We ran PBEsol on Ni$_{2}$PdPtGe$_{4}$ (space group Pm) (+2% equibiaxial strain in (001)) and found that its atomic volume is 14.8 A^3/atom. We ran PBEsol on TiHfN$_{2}$ (space group P4/mmm) and found that its DOS within ~0.4 eV of E$_{F}$ is 0.375 states/eV per atom. When CoNiPCl (space group P3m1) is calculated with revPBE, the average electron speed at the Fermi level is 2.647 10⁵ m/s and the maximum atom-resolved spin moment is 1.924 μB. When Mo$_{5}$WN$_{6}$ (space group C2/m) (+2% axial strain in the [001] direction) is calculated with PBEsol, the DOS within ~0.4 eV of E$_{F}$ is 0.481 states/eV per atom, the energy relative to the unstrained structure is 8.260 meV per atom and the tension-positive uniaxial stress is 13.65 GPa. Measurements on unstrained FeB (FeB type, Pnma) find a saturation moment per atom of 0.56 μB (bulk magnetic measurements). When iron monoboride (FeB) (space group Pnma) (-1.5% axial strain in the [100] direction) is calculated with MS2, the magnetization M is 0.57 μ_B/atom. We ran PBEsol on Sn$_{3}$Cu$_{2}$Ag$_{10}$Sb (space group Pm) (+1.6% axial strain in the [010] direction) and found that its DOS within ~0.4 eV of E$_{F}$ is 0.258 states/eV per atom, its energy relative to the unstrained structure is 1.214 meV per atom and its tension-positive uniaxial stress is 1.272 GPa. We ran r2SCAN on YTaO4 (space group P-4m2) and found that its lowest optical phonon frequency at Γ (imaginary shown as negative) is -180.1 cm-1. We ran r²SCAN+rVV10 on palladium silicide (Pd$_{2}$Si) (space group Pnma) and found that its DOS within ~0.4 eV of E$_{F}$ is 0.186 states/eV per atom. We ran RPBE on In$_{2}$AsSb (space group P$\bar{4}$m2) (at p = 1.5 GPa) (remark: without LO-TO splitting) and found that its highest phonon wavenumber at q = 0 (without LO–TO splitting) is 192 cm-1. We ran PET-OMat-S+D3(BJ) (machine-learned potential) on InAlPAs (space group Pmm2) (at 1 GPa) and found that its atomic volume is 23.7 A^3/atom. Experimentally, NbN (Fm-3m) has a = 4.388 Å (fcc) and a density of 8.4 g/cm³ (fcc, 298 K). When NbN (space group Fm-3m) is calculated with r2SCAN, the unit-cell parameter a is 4.411 angstrom, the density ρ is 8.275 g/cm^3 and the mean distance to the closest neighbouring atom is 2.205 angstrom. When Ru$_{2}$TiTa (space group P4/mmm) (+4.5% [110]/[001] shear strain) is calculated with r2SCAN, the mean distance to the closest neighbouring atom is 2.659 angstrom, the minimum first-shell distance around Ru is 2.659 angstrom and the first-shell Ru bond distance (max.) is 2.740 angstrom. We ran PBEsol on VNb$_{3}$O$_{8}$ (space group P2/m) (-4.5% equibiaxial strain in (001)) and found that its DOS within ~0.4 eV of E$_{F}$ is 0.428 states/eV per atom, its spin polarisation of the electronic states near the Fermi level is 31.72 % and its maximum atom-resolved spin moment is 1.515 μB. As measured, unstrained CaSe (Fm-3m) has a smallest direct gap of 4.9 eV. We ran GW (G0W0@PBE) on calcium selenide (CaSe) (space group Fm$\bar{3}$m) (keeping the CaS lattice) and found that its calculated minimum direct energy gap is 4.434 eV. We ran PBEsol on a two-dimensional (2D) nanosheet of MoWS$_{4}$ (biaxially strained in plane by +2%) and found that its energy relative to the unstrained structure is 12.09 meV per atom and its average in-plane stress σ$_{2D}$ (+ tensile, − compressive) is 3.346 N/m. When Zn$_{3}$PBi (space group Pmm2) (+1.6% equibiaxial strain in (001)) is calculated with PBEsol, the unit-cell parameter a is 3.958 angstrom, the length of lattice vector b is 4.264 angstrom, the cell length c is 6.451 angstrom, the density ρ is 6.650 g/cm^3, the mean distance to the closest neighbouring atom is 2.518 angstrom and the minimum first-shell distance around P is 2.420 angstrom.